First-principles data

At the r2SCAN+rVV10 level, ordered WS0.25Te1.75 (No. 156) (remark: without LO-TO splitting) shows a highest-frequency Γ mode without LO–TO splitting of 372 cm-1.
At the vdW-DF3-opt2 level, CaAl2S4 (R-3m) (remark: without LO-TO splitting) shows a highest-frequency Γ mode without LO–TO splitting of 575 cm-1.
According to PBEsol, CsAuS (No. 63) (remark: without LO-TO splitting) has a highest-frequency Γ mode without LO–TO splitting of 330 cm-1.
According to r2SCAN, γ′-Ni3Al (Pm-3m) (+3.6% biaxial strain in the (110) plane, other dimensions held) (remark: without LO-TO splitting) has a highest-frequency Γ mode without LO–TO splitting of 317 cm-1.
According to r2SCAN, Ba2ScBiO6 (R-3) (+2% biaxial strain in the (0001) plane, other dimensions held) (remark: without LO-TO splitting) has a highest-frequency Γ mode without LO–TO splitting of 666 cm-1.
According to r2SCAN+D3(BJ), Ca2PbBr6 (C2/m) (+1.2% biaxial strain in the (001) plane) (remark: without LO-TO splitting) has a highest-frequency Γ mode without LO–TO splitting of 228 cm-1.
As measured, SiO2 (P42/mnm) has a highest zone-centre phonon of 966.2 cm⁻¹ (Raman). At the HSE06 level, SiO2 (No. 5) (remark: without LO-TO splitting) shows a highest-frequency Γ mode without LO–TO splitting of 1235 cm-1.
According to PBEsol, ZnAl3 (No. 139) (remark: without LO-TO splitting) has a highest-frequency Γ mode without LO–TO splitting of 302 cm-1.
At the PBEsol level, LaInTe2 (No. 160) (remark: without LO-TO splitting) shows a highest-frequency Γ mode without LO–TO splitting of 132 cm-1.
At the r2SCAN level, stannite-type Cu2HgSnTe4 (biaxially strained by +2.25% in the (001) plane, cell otherwise fixed) (remark: without LO-TO splitting) shows a highest-frequency Γ mode without LO–TO splitting of 175 cm-1.
According to r2SCAN, CdSiF6 (R-3) (remark: without LO-TO splitting) has a highest-frequency Γ mode without LO–TO splitting of 710 cm-1.
At the r2SCAN level, In2Al4AsSb5 (P3m1) (on the lattice of Ga2Al4AsSb5) (remark: without LO-TO splitting) shows a highest-frequency Γ mode without LO–TO splitting of 374 cm-1.
According to PBEsol, Ta2NbCN2 (No. 6) (+1.5% [100]/[010] shear strain) (remark: without LO-TO splitting) has a highest-frequency Γ mode without LO–TO splitting of 741 cm-1.
According to r2SCAN, MoRh2Al (P4/mmm) (remark: without LO-TO splitting) has a highest-frequency Γ mode without LO–TO splitting of 351 cm-1.
According to PET-OMat-S (machine-learned potential), In5As3SO2 (No. 25) (uniaxial [100] strain of +1.6%) (remark: without LO-TO splitting) has a highest-frequency Γ mode without LO–TO splitting of 469 cm-1.
At the PBEsol level, Al3PAsSb (No. 8) (+4.5% [010]/[001] shear strain) (remark: without LO-TO splitting) shows a highest-frequency Γ mode without LO–TO splitting of 415 cm-1.
At the EAM (force field) level, Ta3Mo2Co (No. 123) (remark: without LO-TO splitting) shows a highest-frequency Γ mode without LO–TO splitting of 209 cm-1.
According to GAM, Na2TlNbO4 (No. 121) (remark: without LO-TO splitting) has a highest-frequency Γ mode without LO–TO splitting of 767 cm-1.
At the r2SCAN level, V2IrC (No. 160) (under uniaxial strain of +1% in the [11-20] direction, other dimensions fixed) (remark: without LO-TO splitting) shows a highest-frequency Γ mode without LO–TO splitting of 730 cm-1.
According to PBEsol, PdCuIn4 (P4/mmm) (remark: without LO-TO splitting) has a highest-frequency Γ mode without LO–TO splitting of 176 cm-1.
At the PBEsol level, BaLaIr (No. 156) (remark: without LO-TO splitting) shows a highest-frequency Γ mode without LO–TO splitting of 134 cm-1.
According to r2SCAN, In2PAs (P3m1) (on the lattice of In2PSb) (remark: without LO-TO splitting) has a highest-frequency Γ mode without LO–TO splitting of 284 cm-1.
According to r2SCAN+D3(BJ), PCl2Br (No. 1) (remark: without LO-TO splitting) has a highest-frequency Γ mode without LO–TO splitting of 470 cm-1.
According to Stillinger-Weber (force field), Cd6S3Se2Te (No. 160) (remark: without LO-TO splitting) has a highest-frequency Γ mode without LO–TO splitting of 364 cm-1.
At the PBEsol+SOC level, ZrCu2Hg (No. 225) (remark: without LO-TO splitting) shows a highest-frequency Γ mode without LO–TO splitting of 205 cm-1.
According to HSE06, Na2CdSTe (No. 156) (+2.25% [1-100]/[0001] shear strain) (remark: without LO-TO splitting) has a highest-frequency Γ mode without LO–TO splitting of 249 cm-1.
At the HSE06 level, L10 AuCu (under uniaxial strain of +2% in the [100] direction, other dimensions fixed) (remark: without LO-TO splitting) shows a highest-frequency Γ mode without LO–TO splitting of 174 cm-1.
According to HSE06, Ag2Cu2InSn (I4mm) (remark: without LO-TO splitting) has a highest-frequency Γ mode without LO–TO splitting of 164 cm-1.
At the PBEsol level, CaPt3P (No. 107) (remark: without LO-TO splitting) shows a highest-frequency Γ mode without LO–TO splitting of 453 cm-1.
As measured, CaSi2 (layered Zintl phase, R-3m) has a highest zone-centre phonon of 415 cm⁻¹ (powder, Raman spectroscopy). According to r2SCAN, AlB2-type CaSi2 (remark: without LO-TO splitting) has a highest-frequency Γ mode without LO–TO splitting of 437 cm-1.
At the rVV10 level, CuSeO3 (P-1) (at 8 GPa) (remark: not the ground state; without LO-TO splitting) shows a highest-frequency Γ mode without LO–TO splitting of 730 cm-1.
As measured, unstrained ZnO (P63mc) has a highest zone-centre phonon of 551.7 cm⁻¹ (single crystal, 10 K, inelastic neutron scattering). According to Tersoff (force field), wurtzite ZnO ((10-10) in-plane biaxial strain of -1%) (remark: without LO-TO splitting) has a highest-frequency Γ mode without LO–TO splitting of 697 cm-1.